With r²SCAN+rVV10, we obtain for HgBe<sub>2</sub>Te<sub>3</sub> (mercury beryllium telluride) [Cc, No. 9] a net moment of 0.00 μB per atom.
With r²SCAN, we obtain for YCu<sub>3</sub>O<sub>4</sub> (yttrium copper oxide) [Pm-3n, No. 223] a bulk modulus of 178 GPa.
Calculations on the (010) surface of NiSi3 [P21/m] (no spin) with r²SCAN+rVV10 yield a work function of 4.70 eV.
Calculations on AcAs [Fm-3m] with r²SCAN+rVV10 yield a density of 7.59 g/cm³, an energy above competing phases of -429 meV/atom and a cohesive energy of 5.23 eV/atom.
Calculations on Ca<sub>2</sub>La<sub>2</sub>Mn<sub>2</sub>O<sub>9</sub> (calcium lanthanum manganese oxide) [P321, No. 150] with HSE06 yield a volume of 12.9 Å³ per atom.
With r²SCAN+rVV10, we obtain for the (21-30) surface of Y4AlN3 [P63/mmc] a work function of 2.58 eV.
With r²SCAN, we obtain for CsKAl<sub>2</sub>Si<sub>2</sub> (cesium potassium aluminum silicide) [P4mm, No. 99] a shear modulus of 11 GPa and a Young's modulus of 27 GPa.
Calculations on the (111) facet of V<sub>3</sub>Ni<sub>10</sub>Si (vanadium nickel silicide) [C2/m, No. 12] with r²SCAN yield a work function of 4.94 eV.
Calculations on a lithium atom occupying a zinc lattice site in V<sub>8</sub>Al<sub>9</sub>Zn<sub>14</sub>CuN<sub>32</sub> [P1, No. 1] with the study of a defect (r²SCAN, along one configuration coordinate) yield a room-temperature width of the acceptor's emission band of 0.36 eV and a defect's Huang-Rhys factor of 3.2.
With r²SCAN, we obtain for LuAgS<sub>2</sub> (lutetium silver sulfide) [R-3m, No. 166] a theoretical band gap of 2.45 eV.
With r²SCAN, we obtain for Hf<sub>15</sub>Ti<sub>47</sub>CuSi (hafnium titanium copper silicide) [Pm, No. 6] an energy of formation of 0.02 eV per atom.
Calculations on Ti<sub>12</sub>InMg<sub>3</sub>N<sub>12</sub>S<sub>6</sub> [P-31m, No. 162] with r²SCAN yield a theoretical band gap of 0.00 eV.
Calculations on MgCuSr<sub>3</sub>P<sub>2</sub>F<sub>3</sub> [P-3m1, No. 164] with r²SCAN yield a shear modulus of 43 GPa and a Young's modulus of 106 GPa.
Calculations on Ag<sub>2</sub>BaSiS<sub>4</sub> [I-42m, No. 121] with HSE06 yield a theoretical band gap of 2.05 eV. As measured, it has a band gap of 2.2 eV (powder, diffuse reflectance).
With r²SCAN, we obtain for the (001) facet of Cu<sub>5</sub>LiNa<sub>4</sub>O<sub>6</sub>F<sub>2</sub> [P2<sub>1</sub>/m, No. 11] a surface energy of 0.26 J/m².
Calculations on SrO<sub>3</sub> (strontium oxide) [Aea2, No. 41] with r²SCAN yield an energy of formation of -1.51 eV per atom.
Calculations on rhodium dioxide [Pa-3, No. 205] with r²SCAN yield an energy of formation of -0.90 eV per atom. In the lab, RhO2 (P42/mnm) shows a formation enthalpy of -245 kJ/mol (extrapolated from measurements at 850 to 1,050 K, at 298 K, from a solid-state electrochemical cell's emf).
Calculations on BaPdS<sub>2</sub> (barium palladium sulfide) [Cmcm, No. 63] with HSE06 yield a theoretical band gap of 1.22 eV.
With r²SCAN, we obtain for the (0001) facet of Mg<sub>15</sub>Si (magnesium silicide) [P-6m2, No. 187] (remark: on the Mg3Si side of (0001), next to Mg and Si) a barrier to splitting gaseous H2 in r2SCAN of 0.66 eV, an energy of H2's fragments side by side in r2SCAN of -0.13 eV and a transition-state energy for splitting H2 in r2SCAN of 0.66 eV.
Calculations on the (010) facet of Sc<sub>2</sub>TeSe<sub>2</sub> [Immm, No. 71] with r²SCAN yield a surface energy of 0.35 J/m².
With r²SCAN, we obtain for NaSc2Ti6Mo2N11 [R-3m] a net moment of 0.00 μB per atom.
With r²SCAN+rVV10, we obtain for Ga<sub>3</sub>BSe<sub>6</sub> [P31m, No. 157] a net moment of 0.00 μB per atom.
Calculations on beta-gallium(II) sulfide [P6<sub>3</sub>/mmc, No. 194] with r²SCAN+rVV10 yield a net moment of 0.00 μB per atom.
Calculations on CdAg<sub>2</sub>GeS<sub>4</sub> [Pna2<sub>1</sub>, No. 33] with HSE06 yield a theoretical band gap of 2.04 eV. In experiments on CdAg2GeS4 (Pna21), the band gap is 2.32 eV (UV/vis/NIR diffuse reflectance).